Calculated properties

| compound | symmetry | system | experimental value | theory | remark | result |
|---|---|---|---|---|---|---|
| rhombohedral potassium hydrogen fluoride (KHF2) | R-3m | - | KHF2 (I4/mcm): formation enthalpy = -927.8 kJ/mol (298.15 K, evaluated thermochemical table) | WC | - | ΔE_f -2.31 eV atom⁻¹ |
| rhombohedral SrCaZrPbO6 | R3 | under uniaxial strain of -1.6% in the [1-100] direction | - | r2SCAN+rVV10 | - | theoretical bandgap 3.03 eV |
| tetragonal Y6Co4NiPd intermetallic | I4/mmm | - | - | mBEEF | - | density of states within about 0.4 eV of the Fermi energy 0.498 states/eV per atom; spin polarization P close to the Fermi level 11.45 %; max. atomic spin moment m_s 1.446 Bohr magnetons |
| TaCo3S4 | P-43m | on the lattice of VCo3S4 | - | DFT-r2SCAN | - | theoretical bandgap 0.00 eV |
| orthorhombic Mg3Y6Al2In intermetallic | Immm | - | - | DFT (LDA) | - | average volume per atom 23.9 Å³/atom |
| tetragonal Nb2RuCo intermetallic | P4/mmm | - | - | DFT-HSE06 | - | density of states within about 0.2 eV of the Fermi energy 0.981 states/eV per atom; average Fermi velocity 4.873 10⁵ m/s |
| hexagonal LuHAt2 | P63/mmc | - | - | TASK | - | electron band mass 0.62 m_e |
| monoclinic Zr2V2CN | P2/m | - | - | DFT-HSE06 | - | theoretical bandgap 0.00 eV |
| Nb2SiSb3 | P-4m2 | - | - | DFT (LDA) | - | density of states within about 0.2 eV of the Fermi energy 0.356 states/eV per atom |
| triclinic Hg3As2I2 | P-1 | using the Hg3Sb2I2 cell parameters | - | rVV10 | doubtful: it relaxed to a cell whose proportions differ from the given one's by over 8% | lowest zone-center optical phonon frequency (negative if imaginary) 21.82 cm^-1 |
| rhombohedral zinc silicon nitride (ZnSiN2) | R-3m | under uniaxial strain of +1% in the [11-20] direction | - | DSH | - | theoretical bandgap 3.87 eV |
| Pt6ZnSb | Fm-3m | - | - | PET-OMat-S (machine-learned potential) | - | average volume per atom 16.0 Å³/atom |
| triclinic Cu2InAlSSe3 | P1 | - | - | MACE-MPA-0+D3(BJ) (machine-learned potential) | - | lowest zone-center optical phonon frequency (negative if imaginary) 57.47 cm^-1 |
| orthorhombic CaLaNiCu intermetallic | Amm2 | under uniaxial strain of -4.5% in the [001] direction | - | DFT-r2SCAN | without LO-TO splitting | maximum zone-center phonon frequency (no LO-TO splitting) 183 cm^-1 |
| Ga3SnCN3 | Pm | - | - | mBEEF | - | average volume per atom 12.6 Å³/atom |
| AgCuGa2Te3S | Cm | +1.5% biaxial strain in the (001) plane | - | PET-MAD-S 1.6+D3(BJ) (machine-learned potential) | - | lowest zone-center optical phonon frequency (negative if imaginary) 49.28 cm^-1 |